Sr3Ni2O6 (C2/m) / r2SCAN+U (remark: the magnetic order is undecided) / maximum on-site magnetic moment: 1.18 Bohr magnetons / magnetic polarization J: 0.16 T / modulus of the electron spin polarization P(E_F): 97 % / energy of the lowest non-ferromagnetic order relative to the ferromagnetic state: 1 meV per magnetic atom
FeMgO2 (#12) / r2SCAN+U / average volume per atom: 10 Å3/atom
AgCrF5 (Pmmm) / r2SCAN+U / formation energy: -2.3 eV/atom
BeHf3Sb3Zr2 (#193) / r2SCAN+rVV10 / formation energy: -0.7 eV/atom
BeS4Zn3 (#121) / r2SCAN+rVV10 / formation energy: -1.0 eV/atom
Au4MgSn5 (#8) / r2SCAN / net magnetic moment μ: 0.0 μB/atom
PrRbSe2 (#194) / PBE (remark: 4f moments left out) / net magnetic moment μ: 0.0 μB/atom
CrO (I4/mmm) / r2SCAN / formation energy: -1.7 eV/atom
Cs2KYF6 (P21/c) / r2SCAN / average volume per atom: 21 Å3/atom; vs observed: Cs2KYF6 (Fm-3m): volume 21.06 Å³/atom (diffraction)
Be3Co5Ti2 (#166) / r2SCAN / computed band gap: 0.0 eV
Cs2HgI4 (cesium tetraiodomercurate(II)) (#11) / PBE / average volume per atom: 54 Å3/atom; vs observed: Cs2HgI4 (P21): volume 50.80 Å³/atom (diffraction)
F6GdNa3 (#14) / r2SCAN+rVV10 / D_calc: 4.02 g/cm3 / cohesive energy: 4.80 eV/atom
As2S5Ti (#5) / HSE06 / computed lowest direct bandgap: 0.73 eV
FeTeV (#216), double counting: fixed, kelvin: 600 / PBEsol+DMFT at 600 K with a fixed double counting / percentage of magnetic-ion-derived states at the poorer edge of the DMFT gap E_g, reported as 0 if E_g is zero or set by a wide band: 0.0 %
zircon-type CrO4Tm, double counting: following, kelvin: 600 / PBEsol+DMFT at 600 K, paramagnetic (remark: 4f levels left out; 4f moments left out) / E_g (DMFT, paramagnetic): 0.0 eV / mass enhancement m*/m from DFT+DMFT: 2.2 / DMFT Sommerfeld coefficient C_el/T per formula unit: 51.6 mJ/(mol K²) / largest dynamically screened local magnetic moment along a single axis in the paramagnetic phase (DMFT): 0.9 Bohr magnetons / largest instantaneous local magnetic moment along one axis from DMFT: 1.80 Bohr magnetons
LiOH (lithium hydroxide) (#91) / optB86b-vdW / D_calc: 1.70 g/cm3 / signed distance to the hull of all other phases (positive above): -64 meV atom⁻¹; vs observed: LiOH (P4/nmm): density 1.46 g/cm³ (293 K)
SnO (stannous oxide) (#63) / PBE / net magnetic moment μ: 0.0 μB/atom
cubic perovskite RbPbCl3 (Pm-3m) / r2SCAN with spin-orbit coupling / r2SCAN spin splitting at the valence band maximum: 0.000 meV / Rashba parameter at the VBM (r2SCAN): 0.00 eV Å / r2SCAN split-off energy at the conduction band minimum: 1.734 eV / r2SCAN spin splitting at the conduction band minimum: 0.000 meV / α_R (CBM, r2SCAN): 0.00 eV Å
GdMg7 (Cmcm) / PBE / bulk modulus: 37 GPa
C2N2S2 (C2) / r2SCAN+D4 / formation energy: 0.6 eV/atom
B19 PtV / r2SCAN / formation energy: -0.7 eV/atom
CaCu2Ga (#51) / r2SCAN / net magnetic moment μ: 0.0 μB/atom
Cl8CrMoTl4 (#99) / r2SCAN+U+rVV10 / net magnetic moment μ: 0.0 μB/atom
Lu2TeO6 (lutetium tellurate) (#136) / HSE06 / net magnetic moment μ: 0.0 μB/atom
B-tantalum(V) oxide / PBE / computed band gap: 3.1 eV; vs observed: Ta2O5 (Amm2): band gap 4.0 eV (powder, diffuse reflectance)
InNb2Pd2 (#127) / r2SCAN / modulus of elasticity in shear: 39 GPa / elastic modulus (E): 109 GPa
CoSiW (#74) / r2SCAN / D_calc: 12.53 g/cm3 / cohesive energy: 6.13 eV/atom / electronic DOS g(E_F): 0.46 per eV per atom
BrCuHgSe (#51) / HSE06+D3 / net magnetic moment μ: 0.0 μB/atom
PbMnF4 (Cmc21) / PBE / formation energy: -2.3 eV/atom
La2Fe2Co12Cu3 (R3m) / r2SCAN / average volume per atom: 13 Å3/atom
Cs2Mg4SiSb2 (I4/mmm) / r2SCAN / net magnetic moment μ: 0.0 μB/atom
Al(N3)3 (aluminium azide) (#148) / DD-RSH-CAM / computed energy by which the lowest direct gap exceeds the band gap with the DD-RSH-CAM functional: 0.52 eV